Calculations on alpha-PbO2 in #60 (uniaxial strain ε = -0.8% along [001]) with optPBE-vdW yield a mean atomic volume of 14.4 Å^3/atom. In experiments on unstrained PbO2 (Pbcn), the volume is 13.49 Å³/atom (diffraction). With DFT (r2SCAN), we obtain for CrNaSe2 in #164 (under 1.5 GPa) a mean atomic volume of 20.3 Å^3/atom. Experimentally, CrNaSe2 (R-3m) at ambient pressure has a volume of 20.34 Å³/atom (4 K, diffraction).